Calculated properties

| formula | space group | case | theory | remark | result | measured |
|---|---|---|---|---|---|---|
| CaNiO | P42/mmc | - | GGA-PBEsol | - | cell volume per atom 14.1 Å³ per atom | - |
| HfSnSe4 | P-3m1 | (0001) plane strained biaxially by +2%, remaining dimensions unchanged | optB88-vdW | - | lowest zone-centre optic mode frequency (negative when imaginary) 15.61 1/cm | - |
| VGa2 | Fddd | - | r²SCAN | - | cell volume per atom 17.0 Å³ per atom | - |
| Cd3N2 | P-3m1 | - | DFT-LDA | - | cell volume per atom 14.3 Å³ per atom | - |
| rock-salt ZnS | Fm-3m | -2.4% biaxial strain in the (001) plane | r2SCAN+D3(BJ) | - | cell volume per atom 15.5 Å³ per atom | unstrained ZnS (P63mc): volume = 19.81 Å³/atom (diffraction) |
| TaCo5 | P-62m | lattice parameters set to TaCu5 values | GGA-PBEsol | - | magnetization M 0.81 μB/atom | - |
| In8N3As4Sb | P3m1 | - | HSEsol | - | computed band-gap energy 0.00 eV | - |
| Pb3In4O9 | R32 | - | SevenNet-l3i5 (machine-learned potential) | - | heat of formation -1.29 eV per atom | - |
| Ag5Au2 | I4/mmm | biaxial ε∥ = +1%, (100) plane | r²SCAN | - | c-axis length 29.51 Å; ρ 12.62 g cm⁻³; mean NN distance 2.860 Å; minimum distance from Au to its nearest neighbors 2.860 Å; longest center-to-vertex distance in the Au coordination polyhedron 2.970 Å; strain along the (100) plane normal -0.781 % | - |
| Zn5HgSe3Te3 | P3m1 | [11-20]–[1-100] shear strain: +4.5% | HSE | - | computed lowest direct band-gap energy E_dir 1.047 eV; energy difference ΔE with respect to the unstrained lattice 3.862 meV/atom; shearing stress (τ) 1.012 GPa | - |
| HfTiNb2Si8 | P2 | - | SevenNet-0 (machine-learned potential) | without LO-TO splitting | ω_max(Γ) 336 1/cm | - |
| ordered Ga0.5Al0.5Te | I4/mcm | - | MACE-MPA-0 (machine-learned potential) | - | heat of formation -0.36 eV per atom | - |